- InS [Pm-3m]: GW (G0W0 from PBEsol) theoretical electronic band gap 0.0 eV; vs expt.: InS (Pnnm): band gap = 1.9 eV (single crystal, 300 K, optical measurements)
- rhombohedral InO$_{6}$Sc$_{2}$Ti [R3], under an applied pressure of 4 GPa: DFT (PBEsol) theoretical electronic band gap 0.0 eV
- hexagonal Cl$_{2}$ILi [P6$_{3}$/mmc], under an applied pressure of 2 GPa: HSE06 hybrid DFT theoretical electronic band gap 1.8 eV
- orthorhombic LaOS [Cmce], sheared by +3.6% between the [100] and [001] axes: evGW0@r²SCAN theoretical electronic band gap 3.3 eV; vs expt.: unstrained LaOS (Cmce): band gap = 2.56 eV (powder, diffuse reflectance)
- delafossite CuO$_{2}$Y [R-3m], (10-10) biaxial strain, ε = -2.4%: r2SCAN meta-GGA theoretical electronic band gap 2.8 eV; vs expt.: unstrained CuO2Y (phase not stated): optical gap = 3.5 eV
- A-type O$_{3}$Y$_{2}$ [P-3m1], under uniaxial strain of -2.4% in the [1-100] direction: AM05 theoretical electronic band gap 4.1 eV; vs expt.: unstrained O3Y2 (cubic, Ia-3): band gap = 5.6 eV
- TlSe-type InGaSe2 [I4/mcm], +2.4% uniaxial strain along [110], other dimensions held: HSE06 hybrid DFT theoretical electronic band gap 0.3 eV
- monoclinic ordered Sn$_{0.5}$Si$_{0.5}$O$_{2}$ [Cc]: DFT (PBEsol) theoretical electronic band gap 3.0 eV
- Ga2AsSb [Aem2]: HSE06 hybrid DFT theoretical electronic band gap 0.9 eV; vs expt.: GaAs0.5Sb0.5 (alloy, F-43m): band gap = 0.81 eV
- orthorhombic C$_{2}$Hf$_{7}$N$_{2}$Ti [Pmm2]: HSE06 hybrid DFT theoretical electronic band gap 0.0 eV
- tetragonal Hf$_{2}$PtRe [P4/mmm]: BEEF-vdW theoretical electronic band gap 0.0 eV
- tetragonal CoRhZr$_{4}$ [I422]: PBEsol+DMFT theoretical electronic band gap 0.0 eV